Task: estimate the PBEsol+SOC result for CrIr2Ni9 in P4/mmm.
Answer: density of states within about 0.4 eV of the Fermi energy 1.654 states/eV per atom, max. atomic spin moment ms 2.249 μ_B and largest orbital moment magnitude on any atom 0.012 μ_B

Q: What does DFT (r2SCAN) give for rhombohedral Mg-Mn-Co compound MgMnCo2 in R-3m (remark: doubtful)?
A: The largest normal-mode wavenumber at the simulation cell's Brillouin-zone center is 354.6 cm^-1 and the max. atomic spin moment ms is 3.445 μ_B.

Q: What does DFT-PBEsol give for cubic Co-Sn compound Co7Sn in Fm-3m (under uniaxial strain of +1.6% in the [110] direction)?
A: The ρ is 9.583 g/cm³, the avg. NN distance rNN is 2.526 angstrom, the shortest Co–neighbor distance in the first coordination shell is 2.526 angstrom, the maximum first-shell bond length around cobalt is 2.570 angstrom and the ⟨ε⊥⟩ is -0.512 %.

Task: estimate the M06-HF result for α-BaCu2Se2 (biaxially strained by +1.2% in the (001) plane).
Answer: calculated band gap 6.92 eV
As measured, BaCu2Se2 (Pnma) has an optical gap of 1.8 eV (roughly, at room temperature, by optical transmission and diffuse reflectance, on a polycrystal).

Task: estimate the GW (G0W0 from HSE06) result for monoclinic Ag2CO3 (under uniaxial strain of +2% in the [001] direction).
Answer: calculated direct band gap 3.611 eV

Task: estimate the PBEsol+D3 result for tetragonal O in P42/mnm.
Answer: max. atomic spin moment ms 0.624 μ_B

Q: What does DFT-PBEsol give for rhombohedral Nb-Ta compound Nb2Ta5 in R-3m (same cell size and shape as Nb2W5)?
A: The calculated band gap is 0.00 eV.

Task: estimate the evGW@r2SCAN result for monoclinic GaSbO4 in C2/m (+2.25% [010]/[001] shear strain).
Answer: calculated band gap 4.36 eV

Task: estimate the WC result for NiAs-type BaO in P63/mmc (biaxially strained by -0.8% in the (11-20) plane).
Answer: cell volume per atom 20.1 Å^3/atom

Task: estimate the QSGW result for InBiSi2O7 in C2.
Answer: onset of the high-absorption region (α ≥ 10/μm) 6.803 eV, R at 589 nm 7.888 %, real refractive index (589 nm) 1.781, optical constant k at λ = 589 nm 0.000, real refractive index (193 nm) 2.205 and optical constant k at λ = 193 nm 0.053

Task: estimate the DFT (r2SCAN) result for ZrTaNb6 in Amm2 (+2.4% shear strain between [001] and [010]).
Answer: calculated band gap 0.00 eV

Task: estimate the DFT (r2SCAN) result for monoclinic Sr-Pd-In-Ga compound SrPdIn3Ga in Cm (under uniaxial strain of -0.5% in the [010] direction).
Answer: a-axis lattice constant 16.95 angstrom, lattice constant b 4.521 angstrom, lattice constant c 7.327 angstrom, ρ 7.194 g/cm³, avg. NN distance rNN 2.818 angstrom and shortest Pd–neighbor distance in the first coordination shell 2.530 angstrom